Computed values

In₂GaP₃ (space group #156)
functional: PBE
θD from the mean sound velocity: 322.2 K

AuPdSnBi (space group #156)
functional: PBEsol
volume: 22.3 Å³ per atom

silver tetraiodomercurate (Ag₂HgI₄) (space group #82), +1.2% biaxial strain in the (001) plane
functional: PBEsol
calculated E_gap: 1.11 eV
experiment: Ag2HgI4 (I-4): band gap 2.45 eV (nanostructure, diffuse reflectance)

AlBN₂ (space group #12)
functional: vdW-DF-cx
remark: doubtful: it includes the strain energy of another functional's geometry
formation energy from the elements: -1.02 eV atom⁻¹

ordered MnSe₀.₅Te₀.₅ (space group #160), spins ferromagnetic
functional: PBEsol
formation energy from the elements: 0.01 eV atom⁻¹

matlockite PbFCl, +1.5% biaxial strain in the (001) plane
functional: RPBE
harmonic average of the effective mass of holes over crystal directions: 1.581 m0

TaNb3C2N2 (space group I4/mmm), -0.5% biaxial strain in the (001) plane
functional: SCAN
N(E) within ~0.2 eV of EF: 0.399 states/eV per atom

ordered Hg₀.₂₅Cd₀.₇₅S₀.₅Se₀.₅ (space group #156)
functional: HSE06
calculated E_gap: 0.88 eV

wurtzite ZnO (space group P63mc)
functional: MACE-MPA-0+D3(BJ) (machine-learned potential)
lowest q = 0 optical phonon frequency ν_opt (minus sign if imaginary): 91.22 1/cm

MnP-type nickel monosilicide (space group #62)
functional: PBE
volume: 12.2 Å³ per atom
experiment: volume 12.09 Å³/atom (diffraction)

InGaSeTe (space group R3m)
functional: SevenNet-0+D3(BJ) (machine-learned potential)
formation energy from the elements: -0.36 eV atom⁻¹

MgSnO2 (space group P4mm)
functional: MACE-MPA-0+D3(BJ) (machine-learned potential)
volume: 17.1 Å³ per atom

In5ScN6 (space group P31m)
functional: PBE0
calculated Eg^dir: 2.310 eV

HfMoSi₄ (space group #67), on the lattice of WMoSi4
functional: PBE
remark: doubtful
N(E) within ~0.4 eV of EF: 0.299 states/eV per atom

barium monogermanide (BaGe) (space group #194), started as wurtzite
functional: r2SCAN
N(E) within ~0.2 eV of EF: 2.705 states/eV per atom
total energy with respect to the Cmcm structure: 888.6 meV per atom

ordered Hf₀.₅Zr₀.₅N (space group #59), -2% biaxial strain in the (001) plane
functional: SCAN
N(E) within ~0.2 eV of EF: 0.231 states/eV per atom

ordered TiS₁.₅Se₀.₅, two-dimensional structure, -2% uniaxial strain along a shortest lattice vector
functional: PBE
remark: doubtful
electron affinity: 5.91 eV

Sc₅Pb₃ (space group #193)
functional: PET-OMat-S (machine-learned potential)
volume: 24.6 Å³ per atom
experiment: volume 23.90 Å³/atom (diffraction)

gamma-gallium selenide, -0.75% biaxial strain in the (0001) plane
functional: PBEsol0
calculated E_gap: 2.28 eV
experiment: unstrained GaSe (R3m): band gap 2.1 eV (Photoluminescence)

β-copper(I) tetraiodomercurate(II) (space group #121), -2.4% biaxial strain in the (100) plane
functional: PBEsol
harmonic average of the effective mass of holes over crystal directions: 0.365 m0
E(ε) − E(0): 2.952 meV per atom
avg. in-plane stress (+ = tension): -0.609 GPa

AgCrSi2O6 (space group C2/c)
functional: PBE+U
net magnetization: 0.30 Bohr magnetons per atom

Ti2MoN3 (space group I4/mmm), at 16 GPa
functional: LAK
N(E) within ~0.2 eV of EF: 0.481 states/eV per atom

zirconium nitride (ZrN) (space group #187), on the lattice of NbN
functional: PBEsol
electronic DOS g(EF): 0.726 states/eV per atom
⟨vF⟩: 3.416 10⁵ m/s

Ag₂PdAl (space group #216)
functional: PBEsol
compression modulus: 144 GPa

HfVSi2 (space group R-3m)
functional: TPSS
remark: doubtful: it includes the strain energy of another functional's geometry
formation energy from the elements: -0.38 eV atom⁻¹

GaGe₂SbS₅ (space group #156)
functional: LDA
volume: 19.4 Å³ per atom

Li4ZrS3O (space group Cmc21), +1.6% uniaxial strain along [100], other dimensions held
functional: PBE
nearest-neighbor distance averaged over all atoms: 2.175 Å
shortest O–neighbor distance in the first coordination shell: 1.966 Å
longest O–neighbour distance in the first coordination sphere: 2.147 Å

MgZn4Se3Te2 (space group R3m)
functional: SCAN
electron effective mass: 0.14 m0

MoCoNi (space group I4mm)
functional: MACE-MPA-0 (machine-learned potential)
volume: 12.5 Å³ per atom

PTeAsSe₂, two-dimensional structure
functional: HSE06
remark: doubtful: the step to a band edge, which was taken from another method's bands, may not hold here
calculated E_gap: 0.42 eV

HfZr₂GeO₈ (space group #115), at 10 GPa
functional: PBE
electron effective mass: 0.36 m0

titanium disulfide (TiS₂) (space group #164), -1.5% biaxial strain in the (0001) plane
functional: GFN1-xTB (tight binding)
remark: doubtful: it relaxed to a cell whose proportions differ from the given one's by over 8%; without LO-TO splitting
highest Γ-point phonon frequency: 317 1/cm